First-principles data

CsYCdSe3 [Cmcm] by G0W0 with spin-orbit coupling -> calculated band gap 3.64 eV; vs lab value: optical gap = 2.54 eV (for light along the 11.1 Å axis, at an unstated temperature, by optical absorption, on a single crystal)
monoclinic AlCuSeS [Cc] by HSE06 -> calculated band gap 2.68 eV
Sn6SiO8 [F-43m] by HSE06 -> calculated band gap 2.25 eV
tetragonal LaPbO<sub>2</sub>Cl [I4mm] by HSE06 -> calculated band gap 3.98 eV